[HSE06] α-cobalt (space group P63/mmc), under uniaxial strain of +2% in the [1-100] direction (remark: doubtful: it relaxed to a cell whose proportions differ from the given one's by over 8%): calculated bandgap = 0.00 eV [lab value: unstrained Co (P63/mmc): band gap 0 eV (a metal, no gap)]
[r2SCAN+D3(BJ)] HfGaInMgO6 (space group R3): formation energy from the elements = -2.68 eV atom⁻¹
[PET-MAD-S 1.6 (machine-learned potential)] Sc6WO12 (space group R-3): volume per atom = 11.3 Å3/atom [lab value: volume 11.64 Å³/atom (diffraction)]
[rev-vdW-DF2] AlAuZr (space group P-6m2): average DOS within approximately ±0.2 eV of the Fermi level = 0.623 states/eV per atom, mean Fermi velocity ⟨v_F⟩ = 4.009 10⁵ m/s
[optB88-vdW] Zn2CdMgS3Se (space group Cm): formation energy from the elements = -1.09 eV atom⁻¹
[HSE12s] Ta3WMo2 (space group P4/mmm) (remark: without LO-TO splitting): maximum zone-center phonon frequency (no LO-TO splitting) = 235 cm^-1
[PBEsol] Y2PdZnAl4 (space group Amm2): calculated bandgap = 0.00 eV
[r2SCAN] RhPt3 (space group P-6m2): e-ph resistivity at 300 K (I ∥ c) = 38.94 uOhm cm, EPC constant λ = 0.751, mean free path l_e of conduction electrons at 300 K = 2.561 nm
[SOGGA11] 9R-BaRuO3 (space group R-3m), +0.8% uniaxial strain along [0001]: average DOS within approximately ±0.4 eV of the Fermi level = 0.586 states/eV per atom, ΔE vs. the undeformed cell = 0.385 meV per atom, stress along the uniaxial loading direction (positive for tension) = 1.568 GPa
[r2SCAN+D4+SOC] AgMgCl3 (space group P-31m) (remark: doubtful): orientationally averaged effective hole mass (harmonic average) = 2.227 m0
[HSE06] B3AlN3As (space group Cm) (remark: without LO-TO splitting): maximum zone-center phonon frequency (no LO-TO splitting) = 1010 cm^-1
[r2SCANh] Al2In3P3As2 (space group Imm2), ε_biax = +1% in the (001) plane: calculated lowest direct bandgap = 1.732 eV
[HSE06] L12 Pd3V, under uniaxial strain of +1.5% in the [111] direction (remark: not the ground state; doubtful): lowest Γ-point phonon frequency excluding acoustic modes (imaginary reported as negative) = 98.12 cm^-1
[PBEsol+SOC] HgNi7 (space group Fm-3m): average DOS within approximately ±0.2 eV of the Fermi level = 1.474 states/eV per atom, maximum atom-resolved spin moment = 0.559 Bohr magnetons, maximum absolute m_orb over all atomic sites = 0.054 Bohr magnetons
[HSE06] InAl2GaBAs5 (space group Cm), +2% biaxial strain in the (001) plane: distance from aluminum to the furthest atom in its first coordination sphere = 2.515 angstrom, strain along the (001) plane normal = -1.579 %
[B3LYP] boron nitride (BN) (space group Fmm2): calculated lowest direct bandgap = 6.341 eV [lab value: BN (hexagonal (layered), P63/mmc): smallest direct gap 6.42 eV (film, 300 K, photocurrent excitation spectroscopy)]
[MS2] Cu2AgI4 (space group I-4) (remark: doubtful: it includes the strain energy of another functional's geometry): formation energy from the elements = -0.22 eV atom⁻¹
[rVV10] SbBr3 (space group P-1), at 1 GPa: unit-cell parameter a = 6.624 angstrom, unit-cell parameter b = 6.925 angstrom, lattice constant c = 6.924 angstrom, theoretical density = 4.651 g/cm3, mean nearest-neighbor separation = 2.848 angstrom, minimum first-shell distance around Br = 2.844 angstrom [lab value: SbBr3 (phase not stated) at ambient pressure: density 4.35 g/cm³ (298 K)]
[PBEsol] NaICl (space group P1) (remark: doubtful): effective mass of electrons = 0.72 m0
[SCAN+rVV10] barium cyanamide (BaCN2) (space group R-3m), ε_biax = +1% in the (0001) plane: volume per atom = 20.3 Å3/atom
[r2SCAN] Pb6LaCa (space group Fm-3m): bulk modulus B_0 = 47 GPa
[r2SCAN] Si4C3Ge (space group Pmm2), ε_biax = +2% in the (001) plane: volume per atom = 12.6 Å3/atom
[PBEsol] CuSc2O (space group R3m), +1.5% biaxial strain in the (0001) plane (remark: without LO-TO splitting): maximum zone-center phonon frequency (no LO-TO splitting) = 360 cm^-1
[HSE06] Mo2TaZr (space group Fm-3m): formation energy from the elements = -0.01 eV atom⁻¹
[revTPSS] ZnNiPtTi (space group F222) (remark: doubtful: the average over energy may be far from the value at the Fermi level itself, and can even change the other way): average DOS within approximately ±0.4 eV of the Fermi level = 0.658 states/eV per atom
[PBEsol] MgGa2Se3Te (space group P1): calculated bandgap = 1.62 eV
[rVV10] iron tetrafluoride (FeF4) (space group Cmmm), under uniaxial strain of -0.75% in the [100] direction (remark: not the ground state): maximum zone-centre vibrational frequency of the computational cell = 749.6 cm^-1, maximum atom-resolved spin moment = 3.012 Bohr magnetons, ΔE vs. the undeformed cell = 0.124 meV per atom, stress along the uniaxial loading direction (positive for tension) = -0.080 GPa
[vdW-DF2] MnP-type vanadium monosulfide, ε_biax = +0.5% in the (001) plane: average DOS within approximately ±0.2 eV of the Fermi level = 0.815 states/eV per atom, ΔE vs. the undeformed cell = 0.170 meV per atom, half-trace of the in-plane stress tensor (compression negative) = 0.955 GPa
[HSE06] Zn2Mg2STe3 (space group Pmm2), in the unit cell of Mg2Cd2STe3: mean nearest-neighbor separation = 2.631 angstrom, ⟨d⟩ from the Zn site to its 4 NNs = 2.699 angstrom
[PBEsol] GaIn3Sc3N7 (space group R3m), +1% biaxial strain parallel to (0001), zero out-of-plane strain: lowest Γ-point phonon frequency excluding acoustic modes (imaginary reported as negative) = 63.29 cm^-1
[r2SCAN] Sn3Se3S2Te (space group P1) (remark: doubtful): effective mass of electrons = 0.34 m0
[PBEsol] InAg2Y3 (space group P4/mmm): average DOS within approximately ±0.4 eV of the Fermi level = 0.833 states/eV per atom